Calculated properties

We ran WC on cubic CaTiO3 and found that its calculated Eg (direct) is 2.293 eV. As measured, CaTiO3 (orthorhombic perovskite, Pnma) has a smallest direct gap of 3.5 eV (Gamma-Gamma, approximate). When HfCoNiSi2 [I-4m2] (-2.4% isotropic strain within the (001) plane) is calculated with PET-OMat-S (machine-learned potential), the average volume per atom is 13 A^3/atom. When NbIr3 [Pm-3m] (at 7.5 GPa) is calculated with PET-OMat-S (machine-learned potential), the average volume per atom is 15 A^3/atom. In the lab, NbIr3 (Pm-3m) at ambient pressure shows a volume of 14.75 Å³/atom (diffraction). When Ba2HfZrO6 [P4/mmm] is calculated with SevenNet-0 (machine-learned potential), the elastic tensor component C44 is 85.67 GPa. When Ti4NbN5 [R-3m] (uniaxial strain ε = +1.5% along [0001]) is calculated with GFN1-xTB (tight binding), the strain energy per atom is 1.767 meV per atom and the uniaxial tensile stress (negative in compression) is 3.927 GPa. When Fe2PdNi [P3m1] (at 5 GPa) is calculated with EAM (force field), the average volume per atom is 12 A^3/atom. When ordered Hf0.75Zr0.25O2 [P-42m] is calculated with LDA, the calculated Eg (direct) is 4.423 eV. We ran HSE on Cd3SSeTe [P3m1] and found that its calculated band gap Eg is 0.8 eV. We ran optB88-vdW on Mo2CoNiSi2 [R-3m] (uniaxial strain ε = -1.5% along [11-20]) and found that its calculated band gap Eg is 0.0 eV. When Mg2AsI [R3m] is calculated with LDA, the calculated band gap Eg is 0.5 eV. When NaLiIr2O4 [P2/m] (-1.2% isotropic strain within the (010) plane) is calculated with GGA-PBE, the maximum first-shell bond length around iridium is 2.105 Å and the out-of-plane strain ε⊥ for the (010) orientation is 0.681 %. We ran HSE06@PBE on 1T-HfS2 (uniaxial ε_[11-20] = +2%, ε⊥ = 0) and found that its calculated band gap Eg is 1.8 eV. Experiment gives HfS2 (P-3m1) a band gap of 1.96 eV (n-type). When TiFePd3Ni3 [P-4m2] is calculated with GGA-PBEsol, the calculated band gap Eg is 0.0 eV. We ran rVV10 on ordered MoS0.5Se1.5 [P-3m1] (+1.5% isotropic strain within the (0001) plane) (remark: doubtful) and found that its CBM effective mass is 0.73 m_0. When W3Re [R-3m] is calculated with GGA-PBE, the average volume per atom is 16 A^3/atom. When Fe4Co3Pt [Cmmm] is calculated with PW91, the net magnetization is 2.1 μB/atom. When ordered In0.5Al0.5Sb [P3m1] is calculated with GGA-PBEsol, the density is 5.023 g/cm3, the mean nearest-neighbour distance is 2.710 Å, the lattice parameter along the a axis is 4.470 Å, the lattice constant c is 7.360 Å and the mean bond length between the Sb site and its 4 nearest neighbours is 2.746 Å. We ran GGA-PBE on ordered Sc0.6Ga0.4N [I4/mmm] and found that its formation enthalpy is -1.1 eV/atom. When ordered Al0.5Ga0.5Sb [P-4m2] is calculated with HSE06@PBE, the calculated band gap Eg is 0.9 eV. We ran PBE0@PBE on a 2D slab of ordered MoSe1.75S0.25 and found that its calculated Eg (direct) is 2.717 eV. When HfZr2O6 [P-3m1] is calculated with MACE-MPA-0 (machine-learned potential), the average volume per atom is 11 A^3/atom. When CuAu-ordered GaP0.5As0.5 (-3% isotropic strain within the (001) plane) is calculated with GFN1-xTB (tight binding), the average volume per atom is 22 A^3/atom. When PbRuO3 [Pm-3m] (on the lattice of BaRuO3) is calculated with SevenNet-0 (machine-learned potential), the elastic tensor component C11 is 134.2 GPa, the elastic tensor component C12 is 147.0 GPa and the elastic tensor component C44 is 44.73 GPa. When α-Ti3C2Si is calculated with LDA, the average volume per atom is 11 A^3/atom. In the lab, Ti3C2Si (P63/mmc) shows a volume of 11.89 Å³/atom (diffraction).